RhNi2Cu2Al5 (space group P4mm, No. 99), -1% (001) biaxial strain by OFR2 -> density of states within about 0.2 eV of the Fermi energy 0.336 states/eV per atom
C6H5N3OS (space group P21, No. 4), P = 2 GPa by r2SCAN+D3(BJ) -> volume 9.3 A^3/atom [experimental value: C6H5N3OS (P21) at ambient pressure: volume = 10.86 Å³/atom (diffraction)]
HfNi4Hg (space group F-43m, No. 216) by HSE06 (remark: without LO-TO splitting) -> ω_max(Γ) 355 cm⁻¹
Hf2Nb2WC5 (space group R3m, No. 160) by PBEsol -> lowest optical phonon frequency at Γ (imaginary shown as negative) 80.94 cm⁻¹
Ir7Ni (space group Fm-3m, No. 225), uniaxially strained by +3% along [110] by PBEsol -> total magnetic moment per atom 0.25 Bohr magnetons per atom
fcc argon, P = 3 GPa by sX-LDA (remark: doubtful) -> mh* (harmonic average over directions) 1.748 m₀
PuSi3 (space group P4/mmm, No. 123) by SevenNet-0 (machine-learned potential) -> volume 16.1 A^3/atom
Ag4Sn (space group C2/m, No. 12) by r2SCAN -> theoretical energy band gap 0.00 eV
Co4Fe2PtNi3 (space group P4mm, No. 99) by PBEsol -> formation energy from the elements 0.04 eV per atom
Ti6In2O (space group Fm-3m, No. 225) by MACE-MPA-0 (machine-learned potential) -> shear modulus (VRH average) 43.51 GPa, VRH-averaged elastic modulus E 117.3 GPa, ΔE (vs. P-3m1 phase) 14.26 meV/atom, isotropic Poisson ratio (VRH) 0.349
In2Cu2Sn3 (space group I4/mmm, No. 139) by PBEsol -> density of states within about 0.2 eV of the Fermi energy 0.420 states/eV per atom
CsAsCl6 (space group F-43m, No. 216) by PET-OMat-S (machine-learned potential) -> lowest optical phonon frequency at Γ (imaginary shown as negative) 33.27 cm⁻¹
R-phase NiTi (space group P-3, No. 147) by MEAM (force field) -> volume 13.5 A^3/atom [experimental value: volume = 13.66 Å³/atom (diffraction)]
TaIr3 (space group Pmmn) by LDA -> theoretical energy band gap 0.00 eV
Ta2Se (space group P4/nmm, No. 129), -1% (001) biaxial strain by LDA -> density of states within about 0.2 eV of the Fermi energy 0.694 states/eV per atom
K2NaSbO4 (space group I-4, No. 82) by PBEsol -> theoretical energy band gap 2.64 eV
rutile vanadium dioxide (space group P42/mnm, No. 136), uniaxially strained by +1.5% along [110] by rMGGAC -> spin polarization ratio near the Fermi energy 100 %, highest spin magnetic moment among all atomic sites 1.153 μB
indium nitride (InN) (space group P42/mnm, No. 136), -1% (001) biaxial strain by TM -> volume 16.2 A^3/atom [experimental value: unstrained InN (P63mc): volume = 15.39 Å³/atom (diffraction)]
CrBO4 (space group I-4, No. 82) by r2SCAN+rVV10 -> theoretical energy band gap 0.46 eV
C8H10N2O6 (space group P1, No. 1) by HSE06+D3 -> a 4.847 angstrom, cell parameter along the b axis 5.322 angstrom, c 9.523 angstrom, volumetric mass density 1.610 g/cm^3, mean nearest-neighbour distance 1.100 angstrom, distance from carbon to the closest atom in its first coordination shell 1.080 angstrom [experimental value: a = 4.918, b = 5.49, c = 9.532 Å (293 K, X-ray diffraction, on the paper's own axes)]
Pb3Te2Br2 (space group C2/m, No. 12) by HSE06 -> onset energy of strong light absorption (abs. coeff. 10/μm) 2.198 eV, reflectance (589 nm) 37.31 %, refractive index n (λ = 589 nm) 4.122, extinction coefficient κ (λ = 589 nm) 0.260, refractive index n (λ = 193 nm) 0.864, extinction coefficient κ (λ = 193 nm) 1.340
Ba6HfTi3O14 (space group Amm2), on the lattice of Ba6HfZr3O14 by r2SCAN -> average electron effective mass 0.81 m₀
CaFeNiSi2 (space group I-4m2) by rSCAN (remark: doubtful: it includes the strain energy of another functional's geometry) -> formation energy from the elements -0.48 eV per atom
Ag (space group Im-3m), at 7.5 GPa by r2SCAN -> volume 16.4 A^3/atom [experimental value: Ag (Fm-3m) at ambient pressure: volume = 16.87 Å³/atom (diffraction)]